Computed values

According to PBEsol, FeMnNi2 (#216) (remark: not the ground state) has a formation energy of 0.10 eV/atom.
At the PET-OMat-S (machine-learned potential) level, Cr4N3 (#139) shows a lowest optical phonon at the zone centre (negative if imaginary) of -46.92 cm⁻¹.
According to RPBE, NbRu (P4/mmm) has a calculated band gap of 0.00 eV.
At the LDA level, Pt2MnSe3 (#164) (same cell size and shape as Pt2HgSe3) shows a density of states within about 0.4 eV of the Fermi level of 0.383 states/eV per atom, a spin polarisation near the Fermi level of -50.17 % and a largest spin moment on one atom of 4.178 μB.
At the HSE06@PBE level, Ba2ZrSnO6 (#123) (under biaxial strain of +1% in the (001) plane, other dimensions fixed) shows a calculated smallest direct gap of 4.101 eV. In the lab, unstrained BaZr0.5Sn0.5O3 (alloy, Pm-3m) shows a band gap of 4.2 eV (UV-vis diffuse reflectance at room temperature).
According to r²SCAN, In2BP2As (#156) has a formation energy of 0.04 eV/atom.
At the PET-OMAD-S (machine-learned potential) level, Fe7Ru (#187) (under 4 GPa) shows a volume of 10.2 Å³/atom.
At the GFN1-xTB (tight binding) level, Al2PAs (Cm) (-0.5% uniaxial strain along [100]) shows a volume of 21.4 Å³/atom.
At the PBE+U level, InMnO3 (#194) (under biaxial strain of -1.6% in the (0001) plane) (remark: not the ground state) shows a net magnetic moment of 0.80 μB/atom.
At the PET-MAD-S 1.6 (machine-learned potential) level, Tl3AsSe3 (#160) shows a volume of 30.5 Å³/atom. Experiment gives Tl3AsSe3 (R3m) a volume of 28.50 Å³/atom (diffraction).
At the revTPSS level, CaCu5-type LaNi5 (#191) (remark: doubtful: it includes the strain energy of another functional's geometry) shows a formation energy of -0.23 eV/atom. Experiment gives it a formation enthalpy of -0.275 eV/atom (298 K, aluminium solution calorimetry).
According to r²SCAN, InGa5SbAs5 (#156) (under biaxial strain of +1% in the (0001) plane) has a strain normal to the (0001) plane of -0.384 %.
According to PBE, rock-salt LaP (Fm-3m) has a volume of 27.7 Å³/atom. Measurements on it find a volume of 27.34 Å³/atom (diffraction).
According to revTPSS, PdAg2Cu3Sn2 (#6) (remark: doubtful: it includes the strain energy of another functional's geometry) has a formation energy of -0.10 eV/atom.
According to PBE, Al4PAs2Sb (#8) (same cell size and shape as Ga4PAs2Sb) has a lowest optical phonon at the zone centre (negative if imaginary) of 64.01 cm⁻¹.
At the AM05 level, ordered Sc0.5In0.5N (#166) shows a hole mass (harmonic mean over directions) of 0.406 m_e.